DFT results

Q: What does DFT (PBEsol) give for orthorhombic NaBaNiGa (Cmcm) (wavelength: 633, thickness: 10)?
A: The CIELAB b* is 10, the CIELAB chroma C*ab is 10, the solar absorptance of a flat surface is 42 %, the luminous transmittance in daylight (10 nm film) is 45 %, the energy width of the hyperbolic regime is 0.00 eV and the reflectance contrast between polarisations at 633 nm is 12 points.

Task: estimate the r2SCAN, of the electrons alone, at long wavelengths result for cubic ordered Ge0.875Si0.125 (P-43m).
Answer: Δn 0.000 and refractive index (RI) 3.944

Task: estimate the HSE06 hybrid DFT result for rhombohedral CsPaF6 (R-3).
Answer: calculated bandgap 6.7 eV

Task: estimate the r2SCAN meta-GGA result for theta-CuGa2 (P4/mmm).
Answer: average volume per atom 15 Å^3/atom
When it is measured, the volume is 15.59 Å³/atom (diffraction).

Q: What does a symmetry test for polarity (on r2SCAN+rVV10's structure) give for monoclinic CsHSO4 (caesium hydrogen sulphate) (P21/m)?
A: The theoretical polarization switching field is 0.0 MV/cm.

Task: estimate the r2SCAN meta-GGA result for cubic Na10Be4Si4O17 (P-43m).
Answer: E_f -2.6 eV atom⁻¹

Task: estimate the r2SCAN meta-GGA result for trigonal LaNiSiH (P3m1).
Answer: E_f -0.7 eV atom⁻¹

Q: What does DFT (PBEsol) give for orthorhombic Li4Al4Si3 (Immm) (wavelength: 300, thickness: 10)?
A: The CIELAB chroma C*ab is 1, the solar absorptance of a flat surface is 31 %, the luminous transmittance in daylight (10 nm film) is 17 %, the energy width of the hyperbolic regime is 0.00 eV and the reflectance contrast between polarisations at 300 nm is 12 points.

Task: estimate the r2SCAN, for the best-conducting or the mean polarisation result for trigonal Dy2Sc3S6 (P-31c) (remark: above a zero of ε1 at 1.84 eV that is too damped to count).
Answer: lowest plasmon energy (best-conducting or mean polarization) 18.75 eV

Task: estimate the r2SCAN meta-GGA result for monoclinic W2Te3O15 (P2/c).
Answer: magnetization M 0.0 μB/atom

Task: estimate the DFT (PBEsol) result for trigonal Na3NdBi2 (P-3m1).
Answer: constant-volume pressure rise per kelvin at 300 K from DFT-PBEsol 2.55 MPa/K and adiabatic dT/dP at T = 300 K (DFT-PBEsol) 16.8 K/GPa

Task: estimate the r2SCAN+rVV10 result for tetragonal NaAlPo2 (I4/mcm).
Answer: static dielectric constant 17

Q: What does DD-r2SCANH with spin-orbit coupling give for wurtzite MgTe (P63mc)?
A: The DD-r²SCANH Eg(min. direct) − Eg(fundamental) is 0.00 eV.

Q: What does DFT (PBEsol) give for rhombohedral Mg2Ag2In (R3m)?
A: The magnetization M is 0.0 μB/atom.

Q: What does r2SCAN meta-GGA give for hexagonal NaSrSb (P63/mmc)?
A: The average volume per atom is 31 Å^3/atom.

Task: estimate the HSE06+D3 result for monoclinic SnSb2Se5 (C2/m).
Answer: magnetization M 0.0 μB/atom

Task: estimate the optB86b-vdW result for rhombohedral Hg3PoF6 (R-3).
Answer: ΔE vs. competing phases 58 meV/atom

Q: What does r2SCAN+rVV10 give for 2H-SnS2 (P-3m1)?
A: The magnetization M is 0.0 μB/atom.

Q: What does r2SCAN meta-GGA give for orthorhombic Li2BaGe (Pmmn)?
A: The magnetization M is 0.0 μB/atom.

Q: What does r2SCAN+D3 give for tetradymite-type Bi2Te2Se (R-3m)?
A: The volumetric mass density is 7.56 g/cm^3 and the ΔE vs. competing phases is -12 meV/atom.
In experiments on it, the density is 8.08 g/cm³ (kawazulite, calculated from X-ray cell).

Q: What does r2SCAN meta-GGA give for tetragonal LiPt2Zn (P4/mmm)?
A: The line resistivity at 8 nm linewidth and 300 K (square cross-section, r2SCAN) is 17.9 μΩ·cm.

Q: What does r2SCAN meta-GGA give for NaLiPt2 (Imm2)?
A: The magnetization M is 0.0 μB/atom.

Task: estimate the r2SCAN meta-GGA result for cubic Pd2NbIn (Fm-3m).
Answer: average volume per atom 17 Å^3/atom

Q: What does PBEsol, harmonic give for antiperovskite Ca3BiN (Pm-3m) (element: N, at: R)?
A: The softest optical mode frequency at q = 0 in GGA-PBEsol (negative if unstable) is 103 cm^-1, the GGA-PBEsol frequency of the top Gamma-point phonon excluding the LO shift is 300 cm^-1, the PBEsol frequency of the softest cell-doubling mode (negative values denote imaginary modes) is 65 cm^-1, the largest imaginary phonon frequency from PBEsol (shown as negative, 0 if none) is 0 cm^-1, the PBEsol highest phonon frequency ω_max is 450 cm^-1 and the centroid of the PBEsol phonon density of states is 193 cm^-1.